DFT results

Q: What does r²SCAN give for InGa₃P₂Sb₂ (P4̄m2, tetragonal) (-3% biaxial strain parallel to (001))?
A: The calculated band gap Eg is 0.44 eV.

Q: What does HISS give for ZrPt2S5Se (P3m1)?
A: The calculated band gap Eg is 1.06 eV.

Q: What does HISS give for HfAlC₂ (P4/mmm, tetragonal) (under uniaxial strain of +1.2% in the [001] direction)?
A: The calculated band gap Eg is 0.00 eV.

Q: What does HSE give for RbInSe (Cmcm, orthorhombic)?
A: The calculated band gap Eg is 0.41 eV.

Q: What does HSE give for VMoSiGe (Pmm2) (remark: doubtful: it relaxed to a cell whose proportions differ from the given one's by over 8%)?
A: The calculated band gap Eg is 0.00 eV.

Task: estimate the DFT-LDA result for Al2Ga2P3As (P3m1).
Answer: calculated band gap Eg 1.32 eV

Q: What does mBEEF give for Cu2InAlS4 (I-42m) (-3% uniaxial strain along [001])?
A: The calculated band gap Eg is 0.99 eV.

Q: What does HSE give for Rh₂Cu₃ (R3̄m, rhombohedral) (fixed Au₂Cu₃ cell)?
A: The calculated band gap Eg is 0.00 eV.

Q: What does SCAN0 give for HgZn₅S₄Te₂ (R3, rhombohedral) (under +1.5% shear between [112̄0] and [0001])?
A: The calculated band gap Eg is 2.32 eV.

Task: estimate the HSE result for Cd4HgTe5 (I-4).
Answer: calculated band gap Eg 1.18 eV
Measurements on Cd4HgTe5 (alloy, F-43m) find a band gap of 1.05 eV (300 K, optical transmission).

Q: What does HISS give for ZrTiSn (P4/nmm, tetragonal)?
A: The calculated band gap Eg is 0.00 eV.

Task: estimate the HISS+SOC result for Sb6S3Se2Te4 (Cm).
Answer: calculated band gap Eg 0.29 eV